{"compound": "tetragonal AgGaS2", "experiment": "volume = 21.30 Å³/atom (diffraction)", "method": "N12", "volume [Å^3/atom]": 21.0}
{"compound": "Pt4Pd3Au5", "space_group": "Cm, No. 8", "method": "r²SCAN", "volume [Å^3/atom]": 16.0}
{"compound": "K2CdSnS3Se", "space_group": "Cm", "method": "r²SCAN", "volume [Å^3/atom]": 29.0}
{"compound": "Hf2N", "space_group": "I41/amd, No. 141", "method": "SevenNet-0 (machine-learned potential)", "volume [Å^3/atom]": 15.9}
{"compound": "Y3Ir2Zn", "space_group": "P4/mmm, No. 123", "method": "GGA-PBEsol", "volume [Å^3/atom]": 20.2}
{"compound": "LaAuS2", "space_group": "R-3m, No. 166", "method": "vdW-DF3-opt2", "volume [Å^3/atom]": 30.8}
{"compound": "HfTaV2Ge2", "space_group": "P4mm, No. 99", "method": "r²SCAN", "volume [Å^3/atom]": 15.7}
{"compound": "W2IrRu", "space_group": "Cmmm, No. 65", "method": "PET-MAD-S 1.6 (machine-learned potential)", "volume [Å^3/atom]": 14.9}
{"compound": "PtPdSe4", "space_group": "P21/c, No. 14", "system": "+4.5% biaxial strain in the (001) plane", "method": "optB88-vdW", "remark": "doubtful: it relaxed to a cell whose proportions differ from the given one's by over 8%", "volume [Å^3/atom]": 21.3}
{"compound": "SrAuPtSi2", "space_group": "I-4m2, No. 119", "method": "TM", "volume [Å^3/atom]": 18.7}
{"compound": "Mg2SnZn2Te5", "space_group": "Imm2, No. 44", "method": "r²SCAN", "volume [Å^3/atom]": 33.7}
{"compound": "SrSiP", "space_group": "P4/nmm, No. 129", "method": "r²SCAN", "volume [Å^3/atom]": 25.6}
{"compound": "ordered Sn0.5Ge0.5S0.5Se0.5", "space_group": "R3m, No. 160", "system": "+1.5% biaxial strain in the (0001) plane", "method": "GGA-PBEsol", "volume [Å^3/atom]": 23.0}
{"compound": "Sc2HfInC", "space_group": "P4/mmm, No. 123", "method": "PET-OMAD-S (machine-learned potential)", "volume [Å^3/atom]": 18.0}
{"compound": "SrRhGa3", "space_group": "I4mm", "method": "GGA-PBEsol", "volume [Å^3/atom]": 19.8}
{"compound": "Fe4Ir", "space_group": "I4/m", "system": "+3% uniaxial strain along [110]", "method": "SevenNet-0 (machine-learned potential)", "volume [Å^3/atom]": 12.0}